{"compound": "InAlSc", "space_group": "F-43m, #216", "method": "HSE12s", "bulk modulus [GPa]": 64}
{"compound": "Pd4Se", "space_group": "P-42_1c, #114", "method": "PBEsol", "remark": "without LO-TO splitting", "highest zone-center phonon [cm⁻¹]": 230}
{"compound": "ScAlN2", "space_group": "Cm", "system": "on the lattice of GaAlN2", "method": "r2SCAN", "mean distance to the nearest neighbour [Å]": 1.873, "mean distance from the Sc site to its 4 nearest neighbours [Å]": 2.002}
{"compound": "Sr2As2O2S3", "space_group": "C2/m", "method": "r²SCAN+rVV10", "volume [Å³ per atom]": 19.9}
{"compound": "InAuNi2", "space_group": "P4/mmm, #123", "method": "optB88-vdW", "density of states within about 0.2 eV of the Fermi level [states/eV per atom]": 0.331}
{"compound": "TiSe2", "space_group": "P6_3mc, #186", "method": "optB88-vdW", "volume [Å³ per atom]": 22.9, "observed": "TiSe2 (P-3m1): volume 21.60 Å³/atom (diffraction)"}
{"compound": "SnLa2Se", "space_group": "R-3m, #166", "method": "PET-OMat-S (machine-learned potential)", "bulk modulus [GPa]": 52}
{"compound": "W3TaTi2", "space_group": "P3m1, #156", "method": "PBEsol", "remark": "without LO-TO splitting", "highest zone-center phonon [cm⁻¹]": 292}
{"compound": "Rh2IrCu3", "space_group": "Amm2", "method": "SOGGA", "density of states within about 0.4 eV of the Fermi level [states/eV per atom]": 1.097}
{"compound": "InTl2Sc3Se6", "space_group": "C2/m, #12", "method": "PET-MAD-S 1.6 (machine-learned potential)", "bulk modulus [GPa]": 44}
{"compound": "PtSrBaO3", "space_group": "C2/m, #12", "method": "vdW-DF2", "volume [Å³ per atom]": 17.9}
{"compound": "AlTlS2", "space_group": "I-4m2, #119", "system": "lattice parameters set to KAlS2 values", "method": "HSE06", "mean distance to the nearest neighbour [Å]": 2.529, "mean distance from the Tl site to its 16 nearest neighbours [Å]": 3.530}
{"compound": "VNi5", "space_group": "Cmmm", "method": "PBEsol", "density of states within about 0.2 eV of the Fermi level [states/eV per atom]": 1.095}
{"compound": "weberite-type La3TaO7", "space_group": "Cmcm", "system": "+1% uniaxial strain along [100]", "method": "rev-vdW-DF2", "calculated smallest direct gap [eV]": 3.681, "observed": "unstrained La3TaO7 (orthorhombic weberite, Cmcm): band gap 4.6 eV"}
{"compound": "1T-NbSe2", "system": "+1.5% strain along the [1-100] axis, no transverse cell relaxation", "method": "rVV10", "density of states within about 0.2 eV of the Fermi level [states/eV per atom]": 0.672, "mean Fermi velocity [10⁵ m/s]": 4.085, "energy relative to the unstrained cell [meV/atom]": 1.770, "uniaxial stress, positive in tension [GPa]": 1.626}
{"compound": "SnAuCu3Sc", "space_group": "R3m, #160", "method": "PBEsol", "formation energy [eV per atom]": -0.28}